Formula  Space group  System  Functional  Remark  Result  observed
As2BiMg3P  P-6m2, #187  -  LDA  -  ΔEf -0.2 eV atom⁻¹  -
GeHfO8Si2  P3m1, #156  -  r2SCAN  -  theoretical energy gap 4.8 eV  -
ordered Cd0.5Mg0.5S  P3m1, #156  -  PBE  -  lowest optical phonon frequency at Γ (imaginary shown as negative) 64.58 cm-1  -
GeSb2Se5Sn  R3m, #160  -  rev-vdW-DF2  -  ΔEf -0.3 eV atom⁻¹  -
PdIn  Pm-3m  at 2.5 GPa  PBE  -  V/N 18 Å³ per atom  -
zinc-blende gallium antimonide  F-43m, #216  +1.5% uniaxial strain along [110], other dimensions held  LDA  -  energy relative to the unstrained structure 1.963 meV per atom; uniaxial tensile stress (negative in compression) 1.454 GPa  -
ordered Cs0.5Rb0.5F  R-3m, #166  -  PBE  -  V/N 26 Å³ per atom  -
HNi2  R-3m, #166  +1% uniaxial strain along [0001], other dimensions held  PBE  -  magnetic moment per atom 0.1 Bohr magnetons per atom  -
1T-TiSe2  P-3m1  -3.6% biaxial strain in the (0001) plane  LDA  without LO-TO splitting  ω_max(Γ) 333 cm-1  -
SnSb  P6/mmm  -  SevenNet-0 (machine-learned potential)  -  V/N 29 Å³ per atom  SnSb (Fm-3m): volume 28.79 Å³/atom (diffraction)
TiSi2 (titanium disilicide)  Fm-3m, #225  -  PBEsol  without LO-TO splitting  ω_max(Γ) 308 cm-1  -
ordered GaSe0.875S0.125  Pm, #6  -  PET-OMAD-S+D3(BJ) (machine-learned potential)  -  ΔEf -0.5 eV atom⁻¹  -
AuCoNbY  Amm2, #38  +0.75% uniaxial strain along [001]  r2SCAN  -  longest Y–neighbour distance in the first coordination sphere 2.838 Å; average strain perpendicular to the loading direction -0.241 %  -
ordered In0.5Ga0.5P0.5As0.5  Cm, #8  -  PBE0@PBE  -  theoretical energy gap 1.8 eV  -
FeGa10Y2  I4/mmm, #139  -  PBE  -  maximum local spin moment 0.900 μ_B  -
AlAs6Ga3In2  P3m1, #156  +1% biaxial strain in the (0001) plane, other dimensions held  PBE0  -  theoretical energy gap 1.4 eV  -
δ-tungsten mononitride  P-6m2, #187  -  LAK  -  mean density of states in a window of roughly ±0.2 eV centred on EF 0.504 states/eV per atom; mean carrier speed at the Fermi energy 7.170 10⁵ m/s  -
willemite-II Si3N4  I-43d  at 12 GPa  GFN1-xTB (tight binding)  without LO-TO splitting  ω_max(Γ) 818 cm-1  Si3N4 (P63/m) at ambient pressure: highest zone-centre phonon 1047 cm⁻¹ (Raman)
ordered LiTa0.5Nb0.5O3  R3, #146  +1.5% biaxial strain in the (11-20) plane  HSE06@PBE  -  theoretical energy gap 5.4 eV  -
ordered Sn0.5Si0.5O2  Cmmm, #65  -0.75% biaxial strain in the (001) plane  PBE  -  static dielectric constant ε0 14  -
ordered Ge0.4375Si0.5625  Pm, #6  -  Tersoff (force field)  -  V/N 21 Å³ per atom  -
MoSe2 (molybdenum diselenide)  -  two-dimensional crystal, -1.2% uniaxial strain in its plane, at right angles to a shortest lattice vector  PBEsol  -  IP 5.3 eV  -
SnNbH4  R-3m  -  PET-OMat-S (machine-learned potential)  -  ΔEf 0.2 eV atom⁻¹  -
Br2CaIK  Pmma, #51  -  PBE  -  V/N 41 Å³ per atom  -
PbSnO3 (lead metastannate)  P4mm, #99  on the lattice of PbTiO3  LDA  without LO-TO splitting  ω_max(Γ) 859 cm-1  -
SeTeW  -  two-dimensional crystal  PBE  doubtful  IP 4.6 eV  -
rutile germanium dioxide  P42/mnm, #136  -  PBE  -  V/N 10 Å³ per atom  volume 9.20 Å³/atom (diffraction)
N4PbSi2  I-42d, #122  -  SevenNet-0 (machine-learned potential)  -  V/N 12 Å³ per atom  -
triclinic Al11Mn4  -  +2.4% biaxial strain in the (100) plane  PBE  -  V/N 15 Å³ per atom  unstrained Al11Mn4 (P-1): volume 14.45 Å³/atom (diffraction)
GdNi5  P6/mmm  +1.5% uniaxial strain along [11-20]  MACE-MPA-0 (machine-learned potential)  -  energy relative to the unstrained structure 1.644 meV per atom; uniaxial tensile stress (negative in compression) 2.533 GPa  -
Rb2PbCl6 (rubidium hexachloroplumbate)  Fm-3m, #225  -  PET-OMAD-S (machine-learned potential)  -  ΔEf -1.3 eV atom⁻¹  formation enthalpy -1293 kJ/mol (single crystal, 298 K)
MoO9W2  P4/mmm, #123  -  PET-OMat-S (machine-learned potential)  -  V/N 14 Å³ per atom  -